First-principles data

A neutral S vacancy (next to 4 Zn) in Cd2Zn3S3Se2 (space group Cm) (30-atom cell) was studied in HSE06, where its calculated largest spacing between adjacent energy levels near the Fermi level equals 1.895 eV and its calculated HOMO-LUMO gap equals 1.895 eV.
Within DSH, V substituting for In in corundum-type In2O3 (space group R-3c) (1 in 16) (remark: doubtful) is found to have a calculated largest spacing between adjacent energy levels near the Fermi level of 3.011 eV and a calculated HOMO-LUMO gap of 3.011 eV. When undoped In2O3 (corundum type, R-3c) is measured, the band gap is 3.0 eV (approximate).
Within PBE0, oxygen substituting for fluorine in Cl2FFeK (space group P4/mmm) (on 1 of 6 sublattice sites) (remark: doubtful) is found to have a calculated largest spacing between adjacent energy levels near the Fermi level of 2.156 eV.
Gallium substituting for cadmium (site 2 of 3) in Cd3S5Zn2 (space group Cm) (on 1 of 9 sublattice sites) was studied in r²SCAN+D3(BJ), where its calculated largest spacing between adjacent energy levels near the Fermi level equals 1.571 eV and its calculated HOMO-LUMO gap equals 0.000 eV.
Within HSE06, a neutral B vacancy (site 1 of 2) in InAl2B2As5 (space group P1) (30-atom cell) is found to have a calculated largest spacing between adjacent energy levels near the Fermi level of 0.496 eV and a calculated HOMO-LUMO gap of 0.000 eV.
Within PBEsol, a neutral sulfur vacancy (5-fold site) in BaCaS3Zn (space group Cmcm) (36-atom supercell) is found to have a calculated largest spacing between adjacent energy levels near the Fermi level of 1.044 eV and a calculated HOMO-LUMO gap of 1.044 eV.
Within HSE06, a neutral sulfur vacancy (site 1 of 5) in Hg2S5Se3Zn6 (space group R3m) (48-atom supercell) is found to have a calculated largest spacing between adjacent energy levels near the Fermi level of 0.792 eV and a calculated HOMO-LUMO gap of 0.792 eV.
Within HSE06, a neutral F vacancy in MnVP2O8F2 (space group P-1) (28-atom cell) (remark: doubtful) is found to have a calculated largest spacing between adjacent energy levels near the Fermi level of 1.262 eV.
A neutral arsenic vacancy (site 1 of 4) in Al5As6In (space group R3) (24-atom supercell) was studied in HSE06 (remark: doubtful), where its calculated largest spacing between adjacent energy levels near the Fermi level equals 0.844 eV and its net spin magnetization integrated over the cell equals 1 Bohr magnetons.
Si4Sn (space group Imma) was studied in PBEsol0, where its calculated largest spacing between adjacent energy levels near the Fermi level equals 1.286 eV and its calculated HOMO-LUMO gap equals 1.286 eV.
A neutral niobium vacancy in rhombohedral lithium niobate (space group R3c) (40-atom supercell) was studied in HSE06, where its calculated largest spacing between adjacent energy levels near the Fermi level equals 1.392 eV, its calculated HOMO-LUMO gap equals 0.049 eV, its net spin magnetization integrated over the cell equals 5 Bohr magnetons and its highest spin magnetic moment among all atomic sites equals 0.955 Bohr magnetons. As measured, undoped LiNbO3 (trigonal, R3c) has a band gap of 4.2 eV (single crystal).
Within evGW0@r²SCAN, PtS3TeZr (space group P3m1) (remark: doubtful) is found to have a calculated largest spacing between adjacent energy levels near the Fermi level of 0.735 eV and a calculated HOMO-LUMO gap of 0.735 eV.
Within HSE06, gallium substituting for zinc (site 2 of 2) in zinc silicate (space group R-3) (on 1 of 12 sublattice sites) is found to have a calculated largest spacing between adjacent energy levels near the Fermi level of 4.517 eV and a calculated HOMO-LUMO gap of 0.000 eV. Experimentally, undoped Zn2SiO4 (willemite, R-3) has a band gap of 5.4 eV.
Hafnium substituting for zirconium (4-fold site) in O8TiZr3 (space group Fmm2) (on 1 of 6 sublattice sites) was studied in LAK, where its calculated largest spacing between adjacent energy levels near the Fermi level equals 3.955 eV and its calculated HOMO-LUMO gap equals 3.955 eV.
Arsenic substituting for sulfur (site 1 of 3) in wurtzstannite copper zinc germanium sulfide (on 1 of 16 sublattice sites) was studied in PBEsol, where its calculated largest spacing between adjacent energy levels near the Fermi level equals 0.351 eV and its calculated HOMO-LUMO gap equals 0.000 eV. As measured, undoped Cu2ZnGeS4 (orthorhombic, Pmn21) has a band gap of 2.2 eV.
Bi2O12S3 (space group C2/c) was studied in sX-LDA, where its calculated largest spacing between adjacent energy levels near the Fermi level equals 5.925 eV and its calculated HOMO-LUMO gap equals 5.925 eV.
Bromine substituting for tellurium in Mo2S3Te (space group P-3m1) (on 1 of 6 sublattice sites) was studied in HSE06+D3(BJ), where its calculated largest spacing between adjacent energy levels near the Fermi level equals 0.211 eV and its calculated HOMO-LUMO gap equals 0.000 eV.
A neutral indium vacancy in InSe3Y (space group R-3) (30-atom supercell) was studied in B1WC, where its calculated largest spacing between adjacent energy levels near the Fermi level equals 1.159 eV, its calculated HOMO-LUMO gap equals 0.000 eV, its net spin magnetization integrated over the cell equals 3 Bohr magnetons and its highest spin magnetic moment among all atomic sites equals 0.289 Bohr magnetons.
Within HSE06, In substituting for Cu (site 1 of 2) in kesterite Cu2ZnSnSe4 (space group I-4) (1 in 8) is found to have a calculated largest spacing between adjacent energy levels near the Fermi level of 0.339 eV and a calculated HOMO-LUMO gap of 0.000 eV. Measurements on undoped Cu2ZnSnSe4 (I-4) find a band gap of 1.0 eV (direct).
Within N12, tellurium substituting for iodine (site 2 of 4) in molybdenum triiodide (space group Pmmn) (on 1 of 24 sublattice sites) is found to have a calculated largest spacing between adjacent energy levels near the Fermi level of 0.237 eV and a calculated HOMO-LUMO gap of 0.237 eV.
Within HSE06, Cd4SiSe6 (space group Cc) is found to have a calculated largest spacing between adjacent energy levels near the Fermi level of 1.797 eV and a calculated HOMO-LUMO gap of 1.797 eV. Experiment gives it a band gap of 1.74 eV (single crystal, direct, photocurrent quantum yield spectra).
Neutral oxygen at an interstitial site in PtSe8Sn2Ti (space group P3m1) (36-atom supercell) was studied in B3LYP, where its calculated largest spacing between adjacent energy levels near the Fermi level equals 0.780 eV and its calculated HOMO-LUMO gap equals 0.780 eV.
Sulfur substituting for selenium (next to 4 Zn) in CdSe4Zn3 (space group P-4m2) (on 1 of 16 sublattice sites) was studied in HSE06, where its calculated largest spacing between adjacent energy levels near the Fermi level equals 2.043 eV and its calculated HOMO-LUMO gap equals 2.043 eV. When CdSe4Zn3 (alloy, F-43m) is measured, the band gap is 2.46 eV (film, 15 K, photoluminescence).
A neutral Mg vacancy in Mg2VO3 (space group Immm) (48-atom cell) was studied in HSE06 (remark: doubtful: the result may owe much to the strain of another method's geometry), where its calculated largest spacing between adjacent energy levels near the Fermi level equals 0.814 eV and its calculated HOMO-LUMO gap equals 0.118 eV.
Within HSE12, phosphorus substituting for oxygen (site 2 of 2) in Bi2LaO6Sc (space group R3) (on 1 of 24 sublattice sites) (remark: doubtful) is found to have a calculated largest spacing between adjacent energy levels near the Fermi level of 1.646 eV.
A neutral tin self-interstitial in S6SnZr2 (space group P-3m1) (36-atom supercell) was studied in r²SCAN+rVV10+SOC, where its calculated largest spacing between adjacent energy levels near the Fermi level equals 0.645 eV and its calculated HOMO-LUMO gap equals 0.000 eV.
Within HSE06, Ga3N5Sr3 (space group P-1) is found to have a calculated largest spacing between adjacent energy levels near the Fermi level of 2.587 eV and a calculated HOMO-LUMO gap of 2.587 eV.
Within r²SCAN+D3(BJ)-ATM, neutral lithium at an interstitial site in Ca6GeO8 (space group Fm-3m) (30-atom supercell) is found to have a calculated largest spacing between adjacent energy levels near the Fermi level of 1.888 eV and a calculated HOMO-LUMO gap of 0.172 eV.
Within HSE06, a neutral Al vacancy in KAlSiO4 (space group I-4) (28-atom cell) is found to have a calculated largest spacing between adjacent energy levels near the Fermi level of 4.144 eV, a calculated HOMO-LUMO gap of 0.561 eV, a net spin magnetization integrated over the cell of 3 Bohr magnetons and a highest spin magnetic moment among all atomic sites of 0.543 Bohr magnetons.
Antimony substituting for selenium in CuFSeSr (space group P4/nmm) (on 1 of 8 sublattice sites) was studied in HSE06, where its calculated largest spacing between adjacent energy levels near the Fermi level equals 1.658 eV, its calculated HOMO-LUMO gap equals 0.000 eV and its highest spin magnetic moment among all atomic sites equals 0.285 Bohr magnetons. When CuFSeSr (P4/nmm) is measured, the optical gap is 2.8 eV (at an unstated temperature, by optical transmission, on a film).
CuPN2 (space group I-42d) was studied in r²SCAN+D3(BJ)+SOC, where its calculated largest spacing between adjacent energy levels near the Fermi level equals 2.121 eV and its calculated HOMO-LUMO gap equals 2.121 eV.
delafossite copper aluminum oxide (space group R-3m) was studied in HSE06, where its calculated largest spacing between adjacent energy levels near the Fermi level equals 3.486 eV and its calculated HOMO-LUMO gap equals 3.486 eV.